First-principles data

r2SCAN+U predicts that Ba2CrSbO6 (#225) has a m*_DOS (electrons) of 0.59 mₑ, an effective density of states at the conduction band edge at room temperature of 1.1e+19 cm^-3, an energy separation to the next conduction band of the same spin of 0.45 eV, a hole effective mass mh* of 3.1 mₑ, an effective hole mass for density of states calculations of 3.8 mₑ and a hole effective density of states (Nv) at room temperature of 1.8e+20 cm^-3.
r2SCAN predicts that Ti3Se3S (#176) has a bare Drude plasma energy of 1.75 eV, an unscreened plasma energy (minimum over polarisation directions) of 1.55 eV, a first (lowest) plasmon energy of 20.15 eV, an αs (opaque sample) of 56 %, a luminous transmittance of a 10 nm thick film of 44 % and a spectral width of the indefinite-permittivity range of 0.00 eV.
r2SCAN predicts that Sc4AuS2 (#63) has an imaginary part of the interband dielectric function at 0.5 eV of 52, an imaginary part of the interband dielectric function at 0.75 eV of 34, an imaginary part of the interband dielectric function at 1 eV of 28, an imaginary part of the interband dielectric function at 1.25 eV of 20, an imaginary part of the interband dielectric function at 1.5 eV of 18 and an imaginary part of the interband dielectric function at 2 eV of 11.
r2SCAN gives MgTa4Pt5 (#123) a second-order elastic constant C11 of 441 GPa, a second-order elastic constant C12 of 96.8 GPa, a second-order elastic constant C13 of 150 GPa, a second-order elastic constant C33 of 362 GPa, a second-order elastic constant C44 of 142 GPa and a second-order elastic constant C66 of 56.0 GPa.
r2SCAN gives FeIr (Pm-3m) an imaginary part of the interband dielectric function at 0.5 eV of 22, an imaginary part of the interband dielectric function at 0.75 eV of 20, an imaginary part of the interband dielectric function at 1 eV of 34, an imaginary part of the interband dielectric function at 1.25 eV of 64, an imaginary part of the interband dielectric function at 1.5 eV of 61 and an imaginary part of the interband dielectric function at 2 eV of 47.
r2SCAN+U predicts that Sr6Co4O13 (#12) has a pressure coefficient of the band gap dE_g/dP of 7.8 meV/GPa, a theoretical band gap volume deformation potential of -0.93 eV, a logarithmic derivative of the magnetic moment with respect to volume of 0.26 and a bulk modulus B of 120 GPa.
HSE06 gives AgRhIrO6 (P-31c) a largest unsigned sphere-projected magnetic moment among iridium sites of 0.76 μ_B, a largest unsigned sphere-projected magnetic moment among rhodium sites of 0.59 μ_B and a largest unsigned sphere-projected magnetic moment among oxygen sites of 0.35 μ_B.
r2SCAN predicts that Hf5TaC4 (#12) has a resistivity × MFP, worst axis of 30.9 ×10⁻¹⁶ Ω m².
r2SCAN gives La2Mn2O3Se2 (#139) a Néel temperature of 158 K, a magnetic transition temperature (MFA) of 518 K, a Curie–Weiss temperature of -892 K, a spin wave (SW) bandwidth WSW of 52 meV and a maximum magnon propagation speed of 15 km s⁻¹. Experimentally, La2Mn2O3Se2 (I4/mmm) has a Néel temperature of 168.1 K (by neutron diffraction, on a powder).
r2SCAN+rVV10 gives Rb2PoI6 (#87) an energy above the hull (EAH) of 0.0 meV/atom, a cohesive energy of 2.37 eV per atom, a D_calc of 4.82 g cm⁻³ and an energy of formation including the spin-orbit interaction of -0.897 eV per atom.
r2SCAN predicts that LaWO4F (C2/m) has a cohesion energy calculated with SO coupling of 6.52 eV per atom.
r2SCAN+U+rVV10 gives CsPmMnBr6 (#149) a m*_DOS (electrons) of 0.77 mₑ, an effective density of states at the conduction band edge at room temperature of 1.7e+19 cm^-3, an energy separation to the next conduction band of the same spin of 0.48 eV, an absolute energy difference between the majority- and minority-spin conduction band edges of 0.14 eV, a hole effective mass mh* of 7.7 mₑ and an effective hole mass for density of states calculations of 6.1 mₑ.
r2SCAN+U gives Ba2FeScO5 (#36) a principal component of the electric field gradient at the iron site of 6.12 ×10²¹ V/m², a η of the EFG at Fe of 0.22, a principal component of the electric field gradient at the scandium site of 3.95 ×10²¹ V/m², a η of the EFG at Sc of 0.04, an abs(CQ) for Sc of 21.0 MHz and a highest ν_NQR(Sc) of 4.50 MHz.
r2SCAN gives BaPtGa3 (Cmcm) a N(EF) of 0.34 per eV per atom.
r2SCAN+rVV10 predicts that Rb2K2CdAs2 (#166) has a B/G of 2.42, a vl of 2.88 km s⁻¹, a transverse acoustic velocity of 1.49 km s⁻¹, an average elastic wave velocity vm of 1.67 km s⁻¹, a θ_Debye of 145 K and a minimal lattice thermal conductivity (k_min) of 0.28 W m⁻¹ K⁻¹.
r2SCAN gives TiNbSnN (#187) an electron occupation of the 3d subshell per titanium atom of 2.8, an occupied Ti 3d band center relative to the Fermi level of -2.83 eV, an electron occupation of the 4d subshell per niobium atom of 4.1, an occupied Nb 4d band center relative to the Fermi level of -3.02 eV, an electron occupation of the 5s subshell per tin atom of 1.4 and an occupied Sn 5s band center relative to the Fermi level of -8.02 eV.